We ran r²SCAN-L on the Zr_Hf⁰ defect in orthorhombic HfZrTi₂Si₈ (space group No. 25) (48-atom supercell) and found that its electronic DOS in a window of about ±0.4 eV centered on the Fermi energy is 0.279 states/eV per atom. We ran DFT (PBEsol) on orthorhombic calcium ferrate(IV) and found that its electronic DOS in a window of about ±0.4 eV centered on the Fermi energy is 0.361 states/eV per atom, its spin polarization near the Fermi level is -31.91 % and its largest local spin magnetic moment μ_spin is 2.516 μ_B. In the lab, CaFeO3 (Pnma) shows an ordered moment of 3.5 μB (for Fe, the larger of two Fe moments, in a spiral model, at 15 K, by neutron diffraction, on a powder). When the Fe_Zn⁰ defect in tetragonal MnFe₂ZnN (space group No. 123) (30-atom supercell) is calculated with PBEsol+DMFT, the long-time d-shell moment in the paramagnet (maximum over sites) is 3.017 μ_B and the largest instantaneous d-shell magnetic moment is 3.296 μ_B. We ran HSE12s on the Ir_Co defect in CsCl-type ScCo (substituted fraction x = 1/16) (remark: doubtful: the moment doesn't fit the electron count, so bands are partly filled on this k-mesh) and found that its theoretical energy of the lowest unoccupied state relative to the highest occupied state is 0.000 eV, its net magnetic moment of the simulation cell (spin only) is 7.25 μ_B and its largest local spin magnetic moment μ_spin is 1.665 μ_B. When CsK2InF4 (space group Cm) is calculated with r2SCAN meta-GGA, the theoretical band gap is 3.58 eV. When the (0001) facet of rhombohedral NiGeO₃ (space group No. 148) (13.6 Å thin film) is calculated with vdW-DF-cx, the conduction band minimum below the vacuum level is 4.46 eV. When the (10-10) surface of SrMgAu2Ga2 (space group P-3m1) (15.4 Å film) is calculated with r2SCAN meta-GGA, the electronic DOS in a window of about ±0.2 eV centered on the Fermi energy is 0.439 states/eV per atom. We ran DFT (PBEsol) on the (110) facet of tetragonal RuRh₂Co (space group No. 123) (7.5 Å thin film) and found that its WF is 5.07 eV. We ran rMGGAC on the Ni_Zn defect (site 3 of 5) in tetragonal Ca₂Zn₇In (space group No. 115) (x_Ni = 14.3%) and found that its electronic DOS in a window of about ±0.4 eV centered on the Fermi energy is 0.493 states/eV per atom. When a neutral Hf-on-Cu antisite in Hf3AuCu2Zn3 (space group P31m) (27-atom cell) is calculated with r2SCAN meta-GGA, the electronic DOS in a window of about ±0.4 eV centered on the Fermi energy is 0.609 states/eV per atom. We ran EAM (force field) on monoclinic PdCu₂Au₂ (space group No. 12) and found that its atomic volume is 14.6 Å^3/atom. We ran r2SCAN meta-GGA on tetragonal ZrCr₂Al₄ (space group No. 139) and found that its formation energy per atom is -0.22 eV/atom.